Within PBEsol, c-TiS2 (remark: doubtful: it includes the strain energy of another functional's geometry) is found to have a heat of formation of -1.34 eV/atom. Experiment gives TiS2 (P-3m1) a formation enthalpy of -407 kJ/mol (powder, thermochemical tables of Kubaschewski et al.).

Within revPBE, Mo2C (Pbcn) (remark: doubtful: it includes the strain energy of another functional's geometry) is found to have a heat of formation of -0.19 eV/atom. As measured, it has a formation enthalpy of -52.3 kJ/mol (orthorhombic, 298 K).